PBEsol predicts that NbMoSi4 (C2/m, monoclinic) (remark: without LO-TO splitting) has a highest-frequency Γ mode without LO–TO splitting of 395 1/cm.
HSE06 predicts that Zr2WIn (P4/mmm, tetragonal) has a heat of formation of -0.17 eV per atom.
DD-PBE0 predicts that ordered CaS0.5Se0.5 (R3m, rhombohedral) (fixed Sr2SSe cell) has a calculated direct gap Eg,dir of 3.602 eV.
r2SCAN-L predicts that Ta6MoRh (Cmmm) has a volume of 17.2 Å³/atom.
HISS+SOC predicts that Co2NbSi2 (I4/mmm) has a volume of 12.2 Å³/atom.
SOGGA predicts that ordered HgSi0.25Ge0.75 (Pmm2, orthorhombic) has a calculated band gap of 0.00 eV.
HSE06 predicts that SrPbCu2O2Se2 (P3m1, trigonal) (remark: doubtful: it includes the strain energy of another functional's geometry) has a heat of formation of -0.90 eV per atom.
PBEsol predicts that ordered Zr0.25Ti0.75Se2 (Cm, monoclinic) has a heat of formation of -1.09 eV per atom.
r2SCAN+rVV10 gives LaScPd2Ga2 (P-3m1, trigonal) a D(E) averaged from about 0.2 eV below to about 0.2 eV above EF of 0.650 states/eV per atom.
rVV10 gives B4Se4Cl3F (Amm2, orthorhombic) a conduction-band effective mass of 0.63 mₑ.
r²SCAN predicts that LiLu2NbO6 (R3, rhombohedral) (fixed LiSc2NbO6 cell) has a calculated direct gap Eg,dir of 4.319 eV.
LDA predicts that TiWSi (P4/nmm) (on the lattice of TiVSi) has a calculated band gap of 0.00 eV.
MACE-MPA-0 (machine-learned potential) predicts that V2TaSi2 (P4/mbm, tetragonal) has a compression modulus of 196 GPa.
HSE06 predicts that SrO (F-43m, cubic) (fixed BaO cell) has a calculated band gap of 3.24 eV. Experiment gives unstrained SrO (Fm-3m) a band gap of 5.8 eV.
rigid-ion Morse (force field) predicts that Ca2SnO4 (P21/m) (at 4 GPa) has a volume of 14.9 Å³/atom. Experimentally, Ca2SnO4 (Pbam) at ambient pressure has a volume of 13.02 Å³/atom (diffraction).
r2SCAN+D4 gives Mg3SeS2 (Cmcm, orthorhombic) a static dielectric constant κ of 13.6.
MACE-MPA-0+D3(BJ) (machine-learned potential) gives LiCdPO4 (I-4, tetragonal) a compression modulus of 62 GPa.
PBEsol gives TiHg (Pmma) a volume of 18.0 Å³/atom. In the lab, TiHg (P4/mmm) shows a volume of 18.29 Å³/atom (diffraction).
HISS predicts that c-BN has a calculated band gap of 6.69 eV. Experiment gives it a band gap of 6.3 eV (zincblende, single crystal, indirect, band edge emission).
SOGGA gives ZrMo (P4/nmm, tetragonal) a calculated band gap of 0.00 eV.
r2SCAN+D4 predicts that LiCa2AgCl6 (R3, rhombohedral) has a lowest optical-branch frequency at the BZ center (negative for an imaginary mode) of 52.77 1/cm, an average high-frequency dielectric constant of 2.949, a zero-frequency electronic refractive index (directional average) of 1.717 and a birefringence Δn (ne − no) of -0.008.
PBEsol gives TaGeAs (I4mm) a D(E) averaged from about 0.2 eV below to about 0.2 eV above EF of 0.412 states/eV per atom, a mean carrier speed at the Fermi energy of 7.157 10⁵ m/s, a Voigt–Reuss–Hill shear modulus of 110.5 GPa, a VRH-averaged elastic modulus E of 268.6 GPa, a c11 of 270.7 GPa and a c12 of 124.9 GPa.
optPBE-vdW gives GaTeCl (P2_1/m, monoclinic) a volume of 31.6 Å³/atom. Experimentally, GaTeCl (Pnnm) has a volume of 28.80 Å³/atom (diffraction).
SevenNet-l3i5 (machine-learned potential) gives Hf2CB (I4_1/amd, tetragonal) a compression modulus of 215 GPa.